DyCuNiGe₂ in I-4m2
functional: PBEsol
V/N: 16 Å³ per atom

PbSiCSn in Pmm2
functional: r2SCAN
V/N: 22 Å³ per atom

Ba₂N₆IBr in Pm
functional: HSE06
V/N: 22 Å³ per atom

HfMnRhCo in F-43m
functional: r2SCAN
V/N: 15 Å³ per atom

GdYIn₂Al₄ in P4/mmm
functional: HSE06
V/N: 21 Å³ per atom

In₅As₃S₃ in Pmm2, +1.2% biaxial strain in the (010) plane
functional: PET-MAD-S 1.6 (machine-learned potential)
V/N: 29 Å³ per atom

Ta2RuN3 in P-6
functional: PET-OMat-S (machine-learned potential)
V/N: 12 Å³ per atom

PtSn in Pm-3m
functional: MS0
V/N: 18 Å³ per atom
expt.: PtSn (P63/mmc): volume = 19.78 Å³/atom (diffraction)